DFT results

formula  space group  case  experiment  theory  remark  result
CdHg₅Te₆  P3m1  +0.8% uniaxial strain along [0001]  -  DFT (r2SCAN)  -  lowest ω_opt(Γ) (< 0 if imaginary) 14.74 cm-1
ordered MgS₀.₂Se₀.₈  Immm  -  -  DFT (r2SCAN)  -  distance from selenium to the furthest atom in its first coordination sphere 2.753 Å
AgAuICl  Cm  -  -  DFT (PBEsol)  -  polycrystalline shear wave velocity 0.767 km s⁻¹; Debye temperature (elastic) 80.31 K
wurtzite SiC  -  +3% shear strain between [1-100] and [0001]  unstrained SiC (3C (zinc blende), F-43m): highest zone-centre phonon = 797.5 cm⁻¹ (292 K, FTIR reflectance)  DFT (PBEsol)  without LO-TO splitting  highest Γ-point phonon frequency 826 cm-1